crystal & space group & system & lab value & functional & average volume per atom [Å3/atom] \\
\hline
B4 MgSe & - & +3% biaxial strain in the (11-20) plane & - & PBEsol & 26.9 \\
TaNb$_2$N$_3$ & Cm, monoclinic & - & - & PBE & 10.9 \\
ZrSnS$_4$ & P-4m2, tetragonal & - & - & PBE & 22.4 \\
KMgSb & P4/nmm, tetragonal & - & volume = 31.65 Å³/atom (diffraction) & r²SCAN+D4 & 31.6 \\
ordered Ba$_{0.5}$Sr$_{0.5}$TiO$_3$ & Fm-3m, cubic & -3% uniaxial strain along [001] & - & CHGNet 0.3.0 (machine-learned potential) & 12.6 \\
InTe-I & - & at 6 GPa & InTe (Fm-3m) at ambient pressure: volume = 29.22 Å³/atom (diffraction) & revPBE & 29.1 \\
ordered VSe$_{0.5}$S$_{0.5}$ & Pmmn, orthorhombic & -1.6% biaxial strain in the (010) plane & - & PET-OMAD-S (machine-learned potential) & 13.7 \\
SrNb$_2$C$_2$ & P2/m, monoclinic & -1% biaxial strain in the (010) plane & - & SevenNet-l3i5 (machine-learned potential) & 17.7 \\
NbZrTa$_2$O$_8$ & P-4m2, tetragonal & - & - & PBE & 10.7 \\
Na$_2$O & Pn-3m, cubic & at 2 GPa & Na2O (Fm-3m) at ambient pressure: volume = 14.25 Å³/atom (diffraction) & r²SCAN & 19.6 \\
ZrSiO4 & F-43m & - & ZrSiO4 (I41/amd): volume = 10.94 Å³/atom (diffraction) & MACE-MPA-0 (machine-learned potential) & 24.1 \\
face-centered cubic Nb & - & - & Nb (Im-3m): volume = 18.56 Å³/atom (diffraction) & LDA & 17.7 \\
ordered In$_{0.5}$Ga$_{0.5}$As$_{0.5}$Sb$_{0.5}$ & Pmm2, orthorhombic & -0.75% biaxial strain in the (010) plane & - & PBEsol+D3(BJ) & 27.2 \\
CaCuOTe & Pmmm & - & - & PBE & 23.2 \\
ordered Hg$_{0.5}$Zn$_{0.5}$S & Cm, monoclinic & +0.8% biaxial strain in the (001) plane & - & Stillinger-Weber (force field) & 22.5 \\
Hf3Co3GeSi2 & P-62m & - & - & SevenNet-0 (machine-learned potential) & 14.8 \\
lonsdaleite Ge & - & +2.4% biaxial strain in the (0001) plane & unstrained Ge (Fd-3m): volume = 22.64 Å³/atom (298 K, diffraction) & GFN1-xTB (tight binding) & 25.2 \\
ordered MoS$_{1.5}$Te$_{0.5}$ & P3m1, trigonal & +0.75% uniaxial strain along [0001] & - & PET-OMat-S+D3(BJ) (machine-learned potential) & 19.0 \\
ordered Cd$_{0.5}$Zn$_{0.5}$In$_2$O$_4$ & F-43m, cubic & -0.75% uniaxial strain along [001] & - & PBE & 13.9 \\
BaZrTe3 & P63/mmc & - & - & PBEsol & 33.9 \\
ordered In$_{0.25}$Ga$_{0.75}$N & P3m1, trigonal & - & - & PBEsol & 12.3 \\
SiSbAsO$_7$ & P6$_3$, hexagonal & at 10 GPa & - & PBE & 12.6 \\
h-ScN & P6$_3$/mmc, hexagonal & - & ScN (Fm-3m): volume = 11.39 Å³/atom (diffraction) & SevenNet-l3i5 (machine-learned potential) & 13.6 \\
LiCo$_3$Fe$_3$Ge$_4$ & R3m, rhombohedral & - & - & PET-OMat-S (machine-learned potential) & 12.6 \\